Within CHGNet 0.3.0 (machine-learned potential), Sr4Cr3O10 (I4/mmm) (+1.6% biaxial strain in the (001) plane, other dimensions held) (remark: not the ground state) is found to have a total energy per atom referenced to zero strain of 4.189 meV/atom and an avg. in-plane stress (+ = tension) of 3.269 GPa.
Within DFT (PBEsol), SrBiFeZrO6 (R3) (remark: not the ground state) is found to have a G_H of 56.54 GPa, an E_Hill of 148.1 GPa, a second-order elastic constant C11 of 239.8 GPa, a second-order elastic constant C12 of 127.3 GPa, a second-order elastic constant C13 of 72.24 GPa and a second-order elastic constant C33 of 174.5 GPa.
Within DFT (PBEsol), CaTiPb2O6 (P4mm) is found to have a V/N of 14.0 Å³/atom.
CSe2 (Cmce) was studied in TASK, where its CBM effective mass equals 1.81 m_e.
Within DFT (r2SCAN), TiMoWO9 (P4mm) (remark: doubtful) is found to have a mean nearest-neighbor separation of 1.834 angstrom, a cell length c of 11.75 angstrom and a W-site bond length averaged over the 6 nearest neighbours of 1.903 angstrom.
BaLa2Hg4 (Immm) (on the lattice of BaSr2Hg4) was studied in DFT (r2SCAN), where its N(E) within ~0.2 eV of E_F equals 1.145 states/eV per atom.
Within EAM (force field), CoPt7 (I4/mmm) is found to have a V/N of 14.5 Å³/atom.
Within r2SCAN+rVV10, Sc2NiCu2 (I4/mmm) is found to have a V/N of 15.0 Å³/atom.
Sr3In2O6 (I4/mmm) was studied in MACE-MPA-0 (machine-learned potential) (remark: without LO-TO splitting), where its highest optical phonon frequency at Γ equals 576 1/cm.
FeMn6Pd (Pmm2) was studied in MACE-MPA-0 (machine-learned potential) (remark: without LO-TO splitting), where its highest optical phonon frequency at Γ equals 265 1/cm.
Ti2Nb3Ni5 (P4/mmm) was studied in hybrid DFT (HSE06), where its E_f equals -0.16 eV per atom.
Within DFT (PBEsol), Sr4MgZn3Ge4 (C2/c) is found to have an E_f of -0.52 eV per atom.
Within DFT (LDA), LiTePSe (R3m) (remark: doubtful: the gap is so narrow that the bands may be inverted) is found to have a CBM effective mass of 0.07 m_e.
Within DFT (r2SCAN), Ca2RuAuO6 (R3) is found to have a maximum site-projected spin moment of 1.581 μ_B.
MnWCr4 (Pmma) was studied in TM (remark: doubtful: it includes the strain energy of another functional's geometry), where its E_f equals 0.15 eV per atom.
Within r2SCAN-L, NaRuO3 (R-3m) is found to have a N(E) within ~0.2 eV of E_F of 0.523 states/eV per atom.
InAlBP3 (Imm2) was studied in DFT (r2SCAN), where its directionally averaged hole effective mass (harmonic mean) equals 0.276 m_e.
Nb2Co3Cu (R-3m) (-1% biaxial strain in the (10-10) plane) was studied in DFT (r2SCAN), where its V/N equals 12.5 Å³/atom.
In the lab, C28H16N2 (C2/c) at ambient pressure shows a volume of 10.38 Å³/atom (190 K, diffraction). Within DFT (LDA), C28H16N2 (C2/c) (at 4.5 GPa) is found to have a V/N of 7.9 Å³/atom.
Within r2SCAN+D3(BJ), LiC2N3 (Cmcm) is found to have an E_f of -0.16 eV per atom.
Rh2Ga2Sn (P-3m1) was studied in PET-OMAD-S (machine-learned potential), where its incompressibility equals 138 GPa.
SO2Cl2 (Fdd2) (at 4 GPa) was studied in HSE06+D3, where its calculated smallest direct gap equals 5.927 eV.
SiP2O6F2 (P-3) was studied in PBE0, where its calculated smallest direct gap equals 9.501 eV.
Within DFT (r2SCAN), MnAu9Cu2 (P4/mmm) (at 10 GPa) is found to have a N(E) within ~0.4 eV of E_F of 0.312 states/eV per atom, an electron spin polarization in an energy window around E_F of -19.96 % and a maximum site-projected spin moment of 4.252 μ_B.